Q: What does HSE06 give for SrBi2O6 (space group P-31m)?
A: The theoretical minimum vertical gap between the valence and conduction bands is 2.91 eV.

Q: What does r2SCANh give for MgZnSi2As4 (space group I-4)?
A: The theoretical minimum vertical gap between the valence and conduction bands is 1.93 eV, the mass density is 4.14 g/cc and the energy above the lowest-energy combination of other phases is 13 meV/atom.

Task: estimate the HSE06 result for Cs2PSe5 (space group P-1).
Answer: theoretical minimum vertical gap between the valence and conduction bands 2.46 eV and theoretical band-gap energy (incl. SOC) 2.31 eV

Q: What does HSE06 give for HgGa2S2 (space group R-3m)?
A: The theoretical minimum vertical gap between the valence and conduction bands is 1.79 eV and the theoretical band-gap energy (incl. SOC) is 1.52 eV.

Q: What does HSE06 give for MgSb2Se4 (space group C2/m)?
A: The theoretical minimum vertical gap between the valence and conduction bands is 1.65 eV and the theoretical band-gap energy (incl. SOC) is 1.49 eV.

Q: What does HSE06 give for TmAgTe2 (space group P-3m1) (remark: 4f levels left out)?
A: The theoretical minimum vertical gap between the valence and conduction bands is 1.92 eV and the theoretical band-gap energy (incl. SOC) is 0.94 eV.

Q: What does HSE06 give for BaGeTeO6 (space group P312)?
A: The theoretical minimum vertical gap between the valence and conduction bands is 5.23 eV.

Q: What does HSE06 give for ordered Hg0.2Cd0.8Te (space group R3m)?
A: The theoretical minimum vertical gap between the valence and conduction bands is 0.98 eV and the theoretical band-gap energy (incl. SOC) is 0.67 eV.
As measured, Hg0.2Cd0.8Te (alloy, F-43m) has a band gap of 1.05 eV (300 K, optical transmission).

Task: estimate the HSE06 result for Ca3Ga4O9 (space group Cmm2).
Answer: theoretical minimum vertical gap between the valence and conduction bands 4.44 eV, mass density 4.20 g/cc and energy above the lowest-energy combination of other phases -2 meV/atom

Q: What does HSE06 give for Cd(SH)Br (space group Pmn21)?
A: The theoretical minimum vertical gap between the valence and conduction bands is 3.03 eV and the theoretical band-gap energy (incl. SOC) is 2.89 eV.

Q: What does HSE06 give for chalcopyrite cadmium tin phosphide?
A: The theoretical minimum vertical gap between the valence and conduction bands is 1.15 eV and the theoretical band-gap energy (incl. SOC) is 1.14 eV.
Experimentally, it has a band gap of 1.17 eV (chalcopyrite, 298 K, direct) and a band gap of 1.17 eV.

Q: What does HSE06 give for In5As3Se3 (space group Pmm2)?
A: The theoretical minimum vertical gap between the valence and conduction bands is 0.84 eV and the theoretical band-gap energy (incl. SOC) is 0.82 eV.

Task: estimate the HSE06 result for Ba12Ru3MoO28 (space group P1).
Answer: theoretical minimum vertical gap between the valence and conduction bands 0.53 eV

Task: estimate the HSE06 result for alpha-Ga4GeO8 (space group C2/m).
Answer: theoretical minimum vertical gap between the valence and conduction bands 4.21 eV

Task: estimate the HSE06 result for LuGaO3 (space group P63cm).
Answer: theoretical minimum vertical gap between the valence and conduction bands 4.69 eV

Task: estimate the r2SCANh result for monoclinic barium bismuthate (space group C2/m).
Answer: theoretical minimum vertical gap between the valence and conduction bands 1.94 eV, mass density 7.97 g/cc and energy above the lowest-energy combination of other phases -22 meV/atom
As measured, BaBiO3 (orthorhombic) has a density of 7.88 g/cm³.

Q: What does HSE06 give for Na3ZrNbSi3O12 (space group Cc)?
A: The theoretical minimum vertical gap between the valence and conduction bands is 4.75 eV.

Task: estimate the HSE06 result for LiBa4Mo2N7 (space group P2/c).
Answer: theoretical minimum vertical gap between the valence and conduction bands 2.90 eV

Q: What does HSE06 give for Ba2LaAg5S6 (space group C2/m)?
A: The theoretical minimum vertical gap between the valence and conduction bands is 2.39 eV and the theoretical band-gap energy (incl. SOC) is 2.20 eV.

Q: What does r2SCANh give for ordered MgSe0.5S0.5 (space group P-4m2)?
A: The theoretical minimum vertical gap between the valence and conduction bands is 4.03 eV, the theoretical band-gap energy (incl. SOC) is 3.93 eV, the mass density is 2.72 g/cc and the energy above the lowest-energy combination of other phases is 26 meV/atom.

Task: estimate the PBE0 result for Ca2MgO3 (space group P-3m1).
Answer: theoretical minimum vertical gap between the valence and conduction bands 6.73 eV, mass density 3.45 g/cc and energy above the lowest-energy combination of other phases 82 meV/atom

Task: estimate the HSE06 result for BeZnGe2As4 (space group I-42m).
Answer: theoretical minimum vertical gap between the valence and conduction bands 0.72 eV, theoretical band-gap energy (incl. SOC) 0.35 eV, mass density 5.11 g/cc and energy above the lowest-energy combination of other phases 17 meV/atom

Q: What does r2SCAN give for LiCaSb (space group Pnma)?
A: The theoretical minimum vertical gap between the valence and conduction bands is 1.01 eV.

Q: What does HSE06 give for Cu2BeGeTe4 (space group I-42m)?
A: The theoretical minimum vertical gap between the valence and conduction bands is 0.42 eV, the theoretical band-gap energy (incl. SOC) is 0.00 eV, the mass density is 5.80 g/cc and the energy above the lowest-energy combination of other phases is 28 meV/atom.

Q: What does HSE06 give for defect chalcopyrite zinc indium selenide?
A: The theoretical minimum vertical gap between the valence and conduction bands is 1.96 eV, the mass density is 5.22 g/cc and the energy above the lowest-energy combination of other phases is -19 meV/atom.
When ZnIn2Se4 (I-4) is measured, the smallest direct gap is 1.82 eV (thiogallate, 300 K, optical) and the density is 5.443 g/cm³ (tetragonal, calculated from measured lattice constants).

Task: estimate the HSE06 result for CaO3 (space group Aea2).
Answer: theoretical minimum vertical gap between the valence and conduction bands 4.79 eV, mass density 2.99 g/cc and energy above the lowest-energy combination of other phases 107 meV/atom

Task: estimate the HSE06 result for AgCdGaSe3 (space group Cm).
Answer: theoretical minimum vertical gap between the valence and conduction bands 0.81 eV, theoretical band-gap energy (incl. SOC) 0.79 eV, mass density 5.51 g/cc and energy above the lowest-energy combination of other phases 25 meV/atom

Q: What does HSE06 give for kosmochlor (NaCrSi2O6)?
A: The theoretical minimum vertical gap between the valence and conduction bands is 4.96 eV, the mass density is 3.58 g/cc and the energy above the lowest-energy combination of other phases is -21 meV/atom.
Experiment gives it a density of 3.55 g/cm³ (ureyite (kosmochlor)).

Q: What does HSE06 give for CaSe2O6 (space group P21/c)?
A: The theoretical minimum vertical gap between the valence and conduction bands is 5.40 eV, the mass density is 3.14 g/cc and the energy above the lowest-energy combination of other phases is 34 meV/atom.

Q: What does HSE06 give for HgZnSeS (space group R3m)?
A: The theoretical minimum vertical gap between the valence and conduction bands is 1.23 eV and the theoretical band-gap energy (incl. SOC) is 1.18 eV.

Task: estimate the HSE06 result for CdInPS (space group R3m).
Answer: theoretical minimum vertical gap between the valence and conduction bands 1.58 eV

Task: estimate the HSE06 result for SrGa2Se4 (strontium selenogallate) (space group Cccm).
Answer: theoretical minimum vertical gap between the valence and conduction bands 2.90 eV and theoretical band-gap energy (incl. SOC) 2.76 eV